Compound  Symmetry  Case  Theory  Remark  Maximum zone-center phonon frequency (no LO-TO splitting) [cm^-1]  lab value
FrCs3I4  #65  -  HSE06  without LO-TO splitting  60  -
Ta2PtPd  Cmmm  +1.5% biaxial strain in the (001) plane  HSE06  without LO-TO splitting  192  -
Au2CuZn  P4/mmm  -  SOGGA  without LO-TO splitting  184  -
LiZrSe2  #164  -  r²SCAN  without LO-TO splitting  321  -
ZrNbSn  #139  +3% (110) biaxial strain  MACE-MPA-0 (machine-learned potential)  without LO-TO splitting  206  -
zinc-blende BP  -  [001] axis strained by -2.4%, remaining dimensions unchanged  PBEsol  without LO-TO splitting  831  unstrained BP (zinc blende, F-43m): highest zone-centre phonon 794 cm⁻¹ (300 K, Raman scattering)
Ga3Al2P2N3  #160  -  PBEsol  without LO-TO splitting  671  -
BAl3SbAs3  #156  -  PBEsol  without LO-TO splitting  595  -